Computed values

formula	symmetry	case	theory	remark	cell volume per atom [A^3/atom]	observed
SrAu5	P6/mmm	-	PET-OMAD-S (machine-learned potential)	-	21	volume = 21.10 Å³/atom (diffraction)
4H-carborundum	-	-2.4% (0001) biaxial strain	non-SCC DFTB (tight binding)	-	10	unstrained SiC (R3m): volume = 10.36 Å³/atom (diffraction)
NiMn	Amm2	at p = 5 GPa	SevenNet-l3i5 (machine-learned potential)	-	11	NiMn (P4/mmm) at ambient pressure: volume = 11.89 Å³/atom (diffraction)
WSeTe	P-6m2	-	r2SCAN+D3(BJ)	-	23	-
ZrTiI8	C2	-1.5% biaxial strain in the (100) plane	SevenNet-l3i5+D3(BJ) (machine-learned potential)	-	37	-
ZrSnS3Se	P3m1	-	PET-MAD-S 1.6+D3(BJ) (machine-learned potential)	-	24	-
Hf3CN	R-3	-	PET-OMat-S (machine-learned potential)	-	14	-
Cs5RbCl6	P2/m	-	PBE	-	36	-
Ge3Sb2S3Te3	Cm	+0.75% (100) biaxial strain	PBEsol	-	26	-
Pd2Ag7Cu3Sn4	Pm	-	PBEsol	-	17	-
SrHfSi3O9	P-6c2	-	BLYP	-	14	-
zirconium titanate	C2/m	+0.75% (010) biaxial strain	PET-OMat-S (machine-learned potential)	-	14	-
InBN2	P-4m2	[110] axis strained uniaxially by +0.5%	PET-MAD-S 1.6 (machine-learned potential)	-	10	-
Ca2In2O5	Ima2	+0.5% (001) biaxial strain	PBE	-	15	-
Ga2Al2SbAs3	Amm2	[010] axis strained uniaxially by +1.5%	BLYP+D3(BJ)	-	25	-
Sc2TaNbSe6	R3	at p = 1 GPa	PET-OMAD-S (machine-learned potential)	-	21	-
SnPb3	P3m1	at 1 GPa	PET-OMat-S (machine-learned potential)	-	40	-
ZrVTi2Si4	Pmmm	-	PBE	-	15	-
SrPbZr2O6	Pmm2	at p = 7.5 GPa	MACE-MPA-0 (machine-learned potential)	-	14	-
Ge2SeTe	R-3m	-	PBEsol	-	24	-
delafossite AgTaN2	R-3m	-0.5% biaxial strain in the (11-20) plane	PET-MAD-S 1.6 (machine-learned potential)	-	13	-
GeBi2Sb2Se7	P3m1	-	rev-vdW-DF2	-	27	-
bcc elemental thallium	-	-	revPBE	-	34	volume = 29.25 Å³/atom (diffraction)
ScBi2FeO6	R3	+1.5% uniaxial strain along [0001]	PET-OMat-S (machine-learned potential)	not the ground state	14	-
ScCu2GaO4	P-3m1	at p = 6 GPa	PBE	-	12	-
W2GeSi3	Imma	-	PBE	-	14	-
PtPd4	R-3m	[0001] axis strained uniaxially by -1%	PBEsol	-	15	-
SnSrZr2O6	Cmmm	-	PBEsol	-	14	-
MgCuPCl	Pmm2	at p = 6 GPa	PET-OMAD-S (machine-learned potential)	-	19	-
W2SSe3	P3m1	+0.75% (0001) biaxial strain	LDA	-	19	-
vacancy-ordered double perovskite potassium hexabromostannate(IV)	Fm-3m	-	PBEsol	-	32	-
Pd3Ni3GeSi2	P-6	+0.8% (0001) biaxial strain	PBEsol	-	13	-